compound	symmetry	system	theory	remark	result	expt.
ZrSiC2	P3m1, No. 156	-	GGA-PBEsol	-	ΔE_f -0.05 eV per atom	-
MgZn4O5	Cm, No. 8	-2% (100) biaxial strain	GGA-PBE	-	a-axis lattice constant 10.85 Å; cell length b 3.211 Å; c lattice constant 7.841 Å; volumetric mass density 5.019 g/cc; mean distance to the closest neighbouring atom 1.982 Å; min. O–1NN distance 1.967 Å	-
TiVO4	I-4m2	-	GGA-PBEsol	-	average volume per atom 10.9 Å³/atom	-
Sr2ZrHfO6	P4/mcc, No. 124	-	GGA-PBEsol	-	ΔE_f -3.40 eV per atom	-
ZnSe	P63mc, No. 186	lattice parameters set to ZnS values	GGA-PBEsol	without LO-TO splitting	highest Γ-point phonon frequency 290 cm⁻¹	unstrained ZnSe (zincblende, F-43m): highest zone-centre phonon 207 cm⁻¹ (Raman scattering)
CoPt2NiSi4	Pm, No. 6	-2% (010) biaxial strain	r²SCAN	-	average volume per atom 13.2 Å³/atom	-
MgZnO2	Pmn21	+0.5% biaxial strain in the (001) plane	PBE+D3(BJ)	-	E(ε) − E(0) 0.204 meV per atom; avg. in-plane stress (+ = tension) 0.465 GPa	-
antifluorite Be2C	-	-	r²SCAN	-	electron effective mass m* 0.29 mₑ	-